Computed values

MACE-MPA-0 (machine-learned potential) predicts that CaTiO3 [R3c, #161] has a V/N of 11.7 Å^3/atom. In the lab, CaTiO3 (Pnma) shows a volume of 11.17 Å³/atom (diffraction).
DFT-PBEsol predicts that LiSrBi [P63/mmc, #194] has an elastic constant C13 of 18.61 GPa, an elastic constant C33 of 43.48 GPa, an elastic constant C44 of 28.72 GPa, a median of the optical transition energies of 2.519 eV, a Poisson's ratio (Hill) of 0.176 and a polycrystalline longitudinal sound velocity of 3.385 km s⁻¹.
DFT-PBEsol gives HfZr2 [P6/mmm, #191] a resistivity ρ at 300 K of 29.5 μΩ·cm.
MACE-MPA-0 (machine-learned potential) predicts that rock-salt CdS [Fm-3m, #225] (biaxial ε_∥ = -0.5%, (110) plane) has a lowest zone-center optical phonon frequency (negative if imaginary) of 121.6 cm-1.
PET-OMat-S (machine-learned potential) gives MgZn2O3 [I-4m2, #119] (biaxial ε_∥ = -1%, (001) plane) a strain energy E_s of 0.879 meV per atom and an avg. in-plane stress (+ = tension) of -1.153 GPa.
DFT (LDA) predicts that HfSn2PtS8 [C2/m, #12] has a computed bandgap energy of 0.57 eV.
DFT-PBEsol gives Ba6Sr2CaZn3 [Cmm2, #35] (remark: doubtful: it relaxed to a cell whose proportions differ from the given one's by over 8%) an incompressibility of 14 GPa.
MS-B86bl predicts that TaTi2AlB [P4/mmm, #123] has an E_form of -0.29 eV per atom.
DFT-PBEsol predicts that Hf2SiAs3 [P-4m2, #115] has a resistivity ρ at 300 K of 29.9 μΩ·cm.
r2SCANh+SOC predicts that Pb2Zn5S5Te2 [R3m] (on the lattice of Cd2Zn5S5Te2) has a computed E_g^dir of 1.114 eV.
DFT (r2SCAN) gives Ni2Ga [I4/mcm, #140] (external pressure of 8 GPa) (remark: doubtful) a unit cell dimension c of 4.855 Å.
hybrid DFT (HSE06) predicts that Ca3Ag2Al [Cmmm, #65] has a V/N of 26.0 Å^3/atom.
SevenNet-l3i5 (machine-learned potential) predicts that La2S2HF [P-6m2, #187] has a V/N of 19.1 Å^3/atom.
DFT (r2SCAN) gives LaSeO [I4/mmm, #139] (remark: without LO-TO splitting) a top zone-centre optical mode of 429 cm-1.
DFT-PBEsol predicts that TaAgCu2 [P4/mmm, #123] (remark: without LO-TO splitting) has a top zone-centre optical mode of 222 cm-1.
DFT (r2SCAN) predicts that Si5C [P3m1, #156] (external pressure of 6 GPa) (remark: without LO-TO splitting) has a top zone-centre optical mode of 761 cm-1.